First-principles data

Ba₂CuAgSb₂ [P6̄m2], -1% uniaxial strain along [11-20] by PBEsol => energy relative to the unstrained cell 0.808 meV/atom, uniaxial stress, positive in tension -0.869 GPa
PuSi [Pnma] by PBEsol => volume 20.9 Å³/atom [lab value: volume = 21.85 Å³/atom (diffraction)]
NbV₃O₁₀ [P1], at 6 GPa by MGGAC => calculated band gap 1.81 eV
C₂₀H₁₀Br₈O₄ [P1̄] by rVV10 => bulk modulus 14 GPa
ZrRuSi4C6 [Pmm2] by mTASK => density of states within about 0.4 eV of the Fermi level 0.198 states/eV per atom
GdY₂Ag₃In₃ [Amm2], +1% biaxial strain in the (001) plane by PBEsol => magnetic moment 0.79 μB/atom
ordered PdSi₂.₅Ge₀.₅P₂ [P1], -3% uniaxial strain along [010] by r2SCAN => volume 17.2 Å³/atom
AgSn₄ [Ccce] by HSE06 => lowest optical phonon at the zone centre (negative if imaginary) 15.10 cm⁻¹
B11 TiAu [P4/nmm], +1.6% uniaxial strain along [001], other dimensions held by r²SCAN-L => calculated band gap 0.00 eV
SrAu₂GeS₄ [I222] by AM05 (remark: doubtful: it includes the strain energy of another functional's geometry) => formation energy -0.65 eV/atom
Heusler Co₂FeSi, +3% uniaxial strain along [111] by PBEsol => lattice constant a 5.575 Å, density 7.742 g/cm³, mean distance to the nearest neighbour 2.393 Å, shortest distance from Fe to its first shell of neighbours 2.397 Å, longest distance from Fe to its first shell of neighbours 2.464 Å, mean transverse strain -0.702 % [lab value: unstrained Co2FeSi (Fm-3m): a = 5.64 Å (298 K)]
FeNiF6 [R-3] by MVS (remark: doubtful: the cells may be in different spin or electronic states, so their differences needn't come from the stated change) => magnetic moment 0.75 μB/atom
C6H8N2O2 [P21/c] by r²SCAN+D3(BJ) => calculated band gap 2.38 eV
Ti₂Co [I4/mmm], +2.4% uniaxial strain along [110], other dimensions held by LDA (VWN) => calculated band gap 0.00 eV [lab value: unstrained Ti2Co (Fd-3m): band gap = 0 eV (a metal, no gap)]
CH3N3O2Se [P-1] by SG4 (remark: doubtful) => electron effective mass 3.54 m_e
ZnSc₂SnN₄ [Pm] by PET-OMAD-S (machine-learned potential) => lowest optical phonon at the zone centre (negative if imaginary) 100.2 cm⁻¹
Pd5Au [P4/mmm] by r2SCAN => density 13.15 g/cm³, mean distance to the nearest neighbour 2.760 Å, lattice constant a 2.796 Å, lattice constant c 11.77 Å, mean distance from the Pd site to its 12 nearest neighbours 2.781 Å
ordered MgS₀.₂₅Se₀.₅Te₀.₂₅ [Ama2] by HSE06 => median energy of the optical transitions 7.067 eV, energy relative to the I-42m order 13.57 meV/atom
SrCa₂In₂As₄ [P1̄], P-1 order by PBEsol => formation energy -0.78 eV/atom
HfZr₂VTe₈ [P2/m] by r²SCAN+D3(BJ) => density of states within about 0.4 eV of the Fermi level 0.361 states/eV per atom, spin polarisation near the Fermi level 39.67 %, shear modulus (Hill average) 16.14 GPa, Young's modulus (Hill average) 40.79 GPa, largest spin moment on one atom 1.883 μB, Poisson's ratio (Hill average) 0.263
CdSn₃O₄ [P4mm], on the lattice of MgSn3O4 by rev-vdW-DF2 => mean distance to the nearest neighbour 2.219 Å, mean distance from the Cd site to its 4 nearest neighbours 2.205 Å
RuNi2Al3 [P4/mmm] by SevenNet-l3i5 (machine-learned potential) => lowest optical phonon at the zone centre (negative if imaginary) 92.93 cm⁻¹
GaSF [P3m1], at 2 GPa by QSGW => calculated smallest direct gap 6.215 eV
C₁₆H₁₀ZnN₄S₄ [C2], -1% biaxial strain in the (010) plane by HSE06+D3(BJ) => calculated band gap 3.61 eV